Calculated properties

rVV10 predicts that TaWRu4Ir2 [C2/m] has a volume of 15 Å^3/atom.
DFT-HSE06 predicts that SnPbGe2 [Pmc21] (+0.8% biaxial strain in the (001) plane) has a volume of 31 Å^3/atom.
DFT-HSE06 gives Cd5ZnSSe5 [R3] a volume of 27 Å^3/atom.
OFR2 gives Ti2LiSb3 [P-4m2] a volume of 20 Å^3/atom.
DFT-PBEsol predicts that ordered In0.75Ga0.25Sb0.25As0.75 [Amm2] has a volume of 28 Å^3/atom.
rVV10 predicts that TiSnS2Se2 [P-3m1] has a volume of 23 Å^3/atom.
DFT-r2SCAN predicts that ordered Ta0.5Nb2.5Si [P-4m2] has a volume of 17 Å^3/atom.
SevenNet-l3i5 (machine-learned potential) predicts that Sc3Co2Ga [P4/mmm] has a volume of 17 Å^3/atom.
DFT-r2SCAN gives SbAs3N4O4 [P1] a volume of 16 Å^3/atom.
MACE-MPA-0+D3(BJ) (machine-learned potential) gives Ba2CuAgCd2S5 [Cm] (+2.25% biaxial strain in the (001) plane) a volume of 24 Å^3/atom.
HISS gives In4PNSb2 [Amm2] a volume of 26 Å^3/atom.
Measurements on unstrained BaFeO3 (R3m) find a volume of 13.08 Å³/atom (293 K, diffraction). DFT-HSE06 gives BaFeO3 [Pm-3m] (-1.5% biaxial strain in the (001) plane) a volume of 12 Å^3/atom.
DFT-r2SCAN gives La2AuAg3 [Pmm2] a volume of 25 Å^3/atom.
DFT-HSE06 gives PdPtBr6 [R-3] a volume of 26 Å^3/atom.
DFT-r2SCAN predicts that Bi2InS4Cl [C2/m] has a volume of 24 Å^3/atom.
SCAN+rVV10 gives IrRh2 [Immm] a volume of 13 Å^3/atom.
DFT-r2SCAN predicts that Ca2Rh [I4/mcm] has a volume of 26 Å^3/atom.
DFT (LDA) predicts that ZrAuPdAl [F-43m] has a volume of 17 Å^3/atom.
DFT-PBEsol predicts that BaTiRhP2 [F222] has a volume of 20 Å^3/atom.
Experiment gives unstrained Bi2O2Se (I4/mmm) a volume of 18.49 Å³/atom (diffraction). WC gives Bi2O2Se (bismuth oxyselenide) [I4/mmm] (+1.5% biaxial strain in the (110) plane) a volume of 19 Å^3/atom.
DFT-r2SCAN predicts that ordered LiAlSe0.5S1.5 [C2] has a volume of 21 Å^3/atom.
DFT-PBEsol gives ordered PbS0.25Se0.5Te0.25 [R3m] (+1.5% biaxial strain in the (11-20) plane) a volume of 29 Å^3/atom.
SOGGA11 predicts that In2Al2N3Sb [Pm] has a volume of 17 Å^3/atom.
HSE06+D3(BJ) predicts that N2S3O2 [C2/c] (at 6 GPa) has a volume of 13 Å^3/atom.